{"compound": "tetragonal Bi2F10Sr7", "space_group": "I4/mmm, no. 139", "system": "(103) face", "method": "DFT-r2SCAN", "vacuum work function [eV]": 2.40}
{"compound": "triclinic AgFeO7V2", "space_group": "P-1, no. 2", "method": "r2SCAN+U", "net magnetization [μB per atom]": 0.00}
{"compound": "triclinic Ca2F2O2", "space_group": "P-1, no. 2", "system": "(001) face", "method": "r2SCAN+rVV10", "ionization energy [eV]": 5.46}
{"compound": "monoclinic AgCsHgLa2Te5", "space_group": "P21/c, no. 14", "method": "DFT-r2SCAN", "bulk modulus B0 [GPa]": 24}
{"compound": "monoclinic Ga19P7Se13", "space_group": "Cm, no. 8", "method": "r2SCAN+rVV10", "E_f [eV per atom]": -0.60}
{"compound": "monoclinic La2NiO6Ti", "space_group": "P21/m, no. 11", "method": "r2SCAN+U", "V/N [Å³/atom]": 12.2}
{"compound": "orthorhombic CaO3Pd", "space_group": "Cmcm, no. 63", "system": "temperature: 300", "method": "DFT-r2SCAN", "phonon thermal conductivity κph in the direction where it is highest, from the Boltzmann equation with r2SCAN at 300 K [W/(m·K)]": 39.82, "average LTC at 300 K excluding isotope scattering, from r2SCAN Boltzmann transport calculations [W/(m·K)]": 25.37, "four-phonon contribution to the total scattering rate of heat-carrying phonons at 300 K (BTE, r2SCAN) [%]": 4.6, "κ-weighted median phonon MFP (r2SCAN, BTE, 300 K) [nm]": 39.2, "a-axis lattice thermal conductivity at 300 K (r2SCAN, phonon BTE) [W/(m·K)]": 39.82, "lattice contribution to the thermal conductivity along b at 300 K (Boltzmann transport, r2SCAN meta-GGA) [W/(m·K)]": 12.75}
{"compound": "rhombohedral GeTe", "system": "temperature: 300", "method": "Boltzmann equation in r2SCAN+rVV10", "average κL at 300 K (BTE, r2SCAN) [W/(m·K)]": 3.96, "minimum over directions of the lattice thermal conductivity κl at 300 K from r2SCAN Boltzmann transport [W/(m·K)]": 2.73, "max-to-min anisotropy ratio of the phonon thermal conductivity at 300 K from r²SCAN BTE calculations": 1.68, "r2SCAN Boltzmann-equation mean phonon linewidth relative to frequency at 300 K [%]": 1.58, "proportion of κL due to wave-like phonon tunnelling at 300 K (Boltzmann equation, r2SCAN) [%]": 1.64, "experimental value": "thermal conductivity 1.75 W/(m K) (polycrystal, 295 K, less the electrons' part, laser flash)"}
{"compound": "cubic Al6LiTi", "space_group": "Fm-3m, no. 225", "method": "DFT-r2SCAN", "E_f [eV per atom]": -0.24}
{"compound": "monoclinic Hg3Se2Te", "space_group": "Cc, no. 9", "method": "r2SCAN+rVV10", "crystal density [g/cc]": 7.97, "energy above the lowest-energy combination of other phases [meV per atom]": 21, "cohesion energy [eV per atom]": 1.89, "DOS at the Fermi level [per eV per atom]": 0.01}
{"compound": "hexagonal Be3N2", "space_group": "P63/mmc, no. 194", "system": "carriers: electrons", "method": "PBEsol, with the gap widened to HSE06's", "high-frequency dielectric constant with the band gap corrected to the HSE06 value": 4.4, "static relative permittivity εr with the bandgap opened to match HSE06": 18.2}
{"compound": "rhombohedral PbS2Sn", "space_group": "R-3m, no. 166", "method": "DFT-r2SCAN", "V/N [Å³/atom]": 25.7}
{"compound": "Pd2Al", "space_group": "Fm-3m", "system": "spin-orbit: if heavy", "method": "DFT-r2SCAN", "r2SCAN resistivity of a square wire of width 8 nm at 300 K, including any spin-orbit correction [μΩ cm]": 24.7}
{"compound": "MoO3-II", "space_group": "P21/m, no. 11", "method": "r2SCAN+U", "net magnetization [μB per atom]": 0.00}
{"compound": "rhombohedral CoNiO2", "space_group": "R-3m, no. 166", "method": "r2SCAN+U", "bulk modulus B0 [GPa]": 203}
{"compound": "Ta3NbTc4", "space_group": "Im-3m", "method": "DFT-r2SCAN", "E_f [eV per atom]": -0.54}